formula	space group	system	method	remark	result	experiment
lithium gallate (010) surface	Pna2_1, orthorhombic	9.6 Å film	r²SCAN	-	CBM depth below vacuum 3.38 eV	-
wurtzite magnesium selenide (11-20) surface	P6_3mc, hexagonal	6.3 Å film	HSE06@PBE	-	valence band maximum below the vacuum level 6.77 eV	-
Ti5SnN6	C2/m, monoclinic	neutral vacant Ti site (site 3 of 3), 24-atom cell	GGA-PBE	-	mean outward NN displacement Δr around the defect 0.136 Å; largest displacement of a host atom 0.179 Å	-
GaAlSb2 (010) surface	Pmc2_1, orthorhombic	15.0 Å film	r²SCAN	-	valence band maximum below the vacuum level 4.82 eV	-
AgCuIn4 (110) surface	Cmme, orthorhombic	9.4 Å film	r²SCAN+SOC	-	workfunction 4.14 eV	-
MgSn2Br6	P-31m, trigonal	neutral vacant Br site, 27-atom cell, from the pure elements	GGA-PBEsol	-	formation energy 2.55 eV	-
Ti2VN3	I4/mmm	(001) surface, 6.3 Å film	PET-OMat-S (machine-learned potential)	-	surface energy 0.90 J/m^2	-
ZrSn2Se6	C2/m, monoclinic	isolated sheet, 2 layers	LDA	doubtful: the gap is so narrow that the bands may be crossed or inverted	calculated lowest direct bandgap 0.546 eV	-
InAl3P4	P3m1	neutral In vacancy, 32-atom cell	LDA	doubtful: the moment doesn't fit the electron count, so bands are partly filled on this k-mesh	cell spin magnetic moment 0.899 Bohr magnetons; maximum site-projected spin moment 0.598 Bohr magnetons	-
rocksalt silver chloride	Fm-3m, cubic	neutral native Ag interstitial, 32-atom cell, Ag-rich	PBE+D3	doubtful: it includes the strain energy of another functional's geometry	formation energy 1.58 eV	-
distrontium cuprate	Immm, orthorhombic	-	GGA-PBE	-	a-axis lattice constant 3.552 Å; b 3.978 Å; c-axis lattice parameter 12.70 Å; mass per unit volume 5.308 g cm⁻³; mean NN distance 2.154 Å; shortest interatomic distance 1.965 Å	a = 3.503, b = 3.916, c = 12.716 Å (diffraction, on the paper's own axes)
K5Cl4Br	R-3m	(11-20) surface, 4.6 Å film	GGA-PBE	-	valence band maximum below the vacuum level 5.82 eV	-
rocksalt titanium nitride (001) surface	-	10.6 Å film	RPBE	-	density of electronic states g(E) within roughly 0.2 eV on either side of the Fermi level 0.433 states/eV per atom	-
4H-zinc sulfide	-	neutral vacant Zn site (site 2 of 2), 32-atom cell, Zn-rich	PW91	doubtful: it includes the strain energy of another functional's geometry	formation energy 4.08 eV	-
Mg5Ge	R32, rhombohedral	neutral vacant Mg site (next to 2 Ge and 10 Mg), 24-atom cell	r²SCAN	-	density of electronic states g(E) within roughly 0.4 eV on either side of the Fermi level 0.406 states/eV per atom	-
MoVS4	P-6m2, hexagonal	Sc substituting for vanadium, 1 in 4	WC	-	density of electronic states g(E) within roughly 0.4 eV on either side of the Fermi level 0.364 states/eV per atom; cell spin magnetic moment 0.002 Bohr magnetons; maximum site-projected spin moment 0.000 Bohr magnetons	-